Computed values

| Compound | Space group | System | Theory | Computed electronic band gap [eV] | experiment |
|---|---|---|---|---|---|
| cesium lead tin iodide (Cs₂PbSnI₆) | P4/mmm, no. 123 | - | HSE06@PBE | 1.33 | Cs2PbSnI6 (alloy, Pnma): band gap = 1.35 eV (film, optical absorption onset) |
| monoclinic cadmium orthotellurate | - | (001) in-plane biaxial strain of +1% | DFT-r2SCAN | 1.15 | - |
| indium lithium oxide (InLiO) | C2/m, no. 12 | under 4 GPa pressure | DFT-r2SCAN | 0.00 | - |
| HCl | I4mm | - | GW (G0W0@LDA) | 8.58 | - |
| CoOPdS | R3m, no. 160 | +2% biaxial strain parallel to (112̄0), zero out-of-plane strain | LAK | 0.00 | - |
| InTe | R3m | at 1.5 GPa | r2SCAN+D3(BJ) | 0.43 | InTe (tetragonal TlSe-type, I4/mcm) at ambient pressure: band gap = 0.4 eV (77 K, scanning tunnelling spectroscopy) |
| zinc-blende scandium nitride | - | - | DFT (LDA) | 2.31 | ScN (Fm-3m): band gap = 0.9 eV |
| S₄Se₄Sn₃Zr | P3m1, no. 156 | - | PBE+D3(BJ) | 0.42 | - |
| As₂In₄PSb | Amm2, no. 38 | uniaxial strain ε = +1.6% along [010] | DFT-PBEsol | 0.00 | - |
| HgTe (mercury telluride) | P3₂21, no. 154 | (0001) in-plane biaxial strain of +1% | GW (G0W0@PBE) | 1.25 | unstrained HgTe (F-43m): band gap = 0 eV (a semimetal, at an unstated temperature) |
| NbMoO5 | Amm2 | on the lattice of VMoO5 | DFT-HSE06 | 0.00 | - |
| TiF3 | - | sheet, +2% biaxial strain in its plane | HSEsol | 2.70 | - |
| 1T-molybdenum ditelluride | - | under 1 GPa pressure | HSEsol | 0.00 | MoTe2 (2H, P63/mmc) at ambient pressure: band gap = 0.88 eV (300 K, infrared measurement at ambient conditions) |
| scandium indium nitride (Sc₅In₃N₈) | Pmm2, no. 25 | uniaxial strain ε = +1.6% along [010] | DFT-r2SCAN | 1.35 | - |
| CuBr | - | sheet, on the lattice of CuI | DFT-HSE06 | 3.18 | - |
| Ge₆Si₅Sn | Pm, no. 6 | uniaxial strain ε = -0.8% along [100] | GLLB-SC | 0.54 | - |